First-principles data

Formula; Space group; Case; Theory; Remark; Result; observed
tetragonal ZrAl2PbO6; I-42m, no. 121; under 5 GPa pressure; PBE+rVV10L; -; computed lowest direct bandgap 2.792 eV; -
rock-salt PbSe; -; (111) biaxial strain, ε = +2%; GFN1-xTB (tight binding); -; "strain energy per atom 5.253 meV per atom; average in-plane stress (σxx + σyy)/2 (tensile > 0) 1.636 GPa"; -
α-quartz SiO2; P3221; +1% uniaxial strain along [0001]; PET-MAD-S 1.6 (machine-learned potential); -; mean atomic volume 13 Å³ per atom; unstrained SiO2 (P3221): volume 12.56 Å³/atom (298 K, diffraction)
monoclinic GaInP2; Cm, no. 8; -; HSE06@PBE; -; computed lowest direct bandgap 1.484 eV; Ga0.5In0.5P (alloy, F-43m): band gap 1.9 eV (298 K, direct, random alloy (disordered Ga/In))
monoclinic TiTaV2C4; P2/c, no. 13; (100) biaxial strain, ε = -1.5%; GFN1-xTB (tight binding); doubtful: it relaxed to a cell whose proportions differ from the given one's by over 8%; "strain energy per atom 7.019 meV per atom; average in-plane stress (σxx + σyy)/2 (tensile > 0) -9.627 GPa"; -
tetragonal Mg4SSeTe2; P-42m, no. 111; (001) biaxial strain, ε∥ = +1%, ε⊥ = 0; MACE-MPA-0 (machine-learned potential); -; "strain energy per atom 1.715 meV per atom; average in-plane stress (σxx + σyy)/2 (tensile > 0) 0.910 GPa"; -
As2Se3; -; two-dimensional structure, at the lattice parameters of As2S3; rSCAN; -; ionization energy 5.2 eV; -
hexagonal TaCo6GeSi; P-6, no. 174; -; MACE-MPA-0 (machine-learned potential); -; "Voigt–Reuss–Hill shear modulus 59.02 GPa; Young's modulus (Voigt–Reuss–Hill average) 161.3 GPa; C11 317.6 GPa; C12 193.2 GPa; C13 143.1 GPa; C33 251.7 GPa"; -
tetragonal PdCoMn2; P4/mmm, no. 123; -; PET-OMat-S (machine-learned potential); -; mean atomic volume 13 Å³ per atom; -
breithauptite (NiSb); P63/mmc; -; PBE; -; heat of formation -0.2 eV atom⁻¹; formation enthalpy -66.2 kJ/mol (γ)
monoclinic WHfN2; C2/m, no. 12; -; rev-vdW-DF2; -; computed E_gap 0.0 eV; -
monoclinic Al4Ni3Pt; Pm, no. 6; uniaxially strained by +3% along [010]; PBEsol; -; "density of states within about 0.2 eV of the Fermi energy 0.372 states/eV per atom; strain energy per atom 7.303 meV per atom; applied uniaxial stress (σ > 0 for tension) 5.939 GPa"; -
hexagonal NbN; P6_3/mmc, no. 194; at the lattice parameters of HfN; PET-MAD-S 1.6 (machine-learned potential); without LO-TO splitting; ω_max(Γ) 658 1/cm; -
sphalerite (ZnS); -; -; r2SCAN; -; "calculated density 4.135 g/cm^3; mean nearest-neighbour (NN) spacing 2.334 Å; cell length a 5.389 Å; minimum pair distance r_min around Zn sites 2.334 Å"; density 4.1 g/cm³ (β (cubic), theoretical density), a = 5.409 Å (cubic)
BaTiO3; Amm2; -; HSE06; -; computed E_gap 3.8 eV; BaTiO3 (tetragonal perovskite): band gap 3.2 eV (approximate value)
cubic BiRbCs2F6; Fm-3m, no. 225; (001) biaxial strain, ε = +1.6%; r2SCAN; -; "strain energy per atom 2.023 meV per atom; average in-plane stress (σxx + σyy)/2 (tensile > 0) 1.125 GPa"; -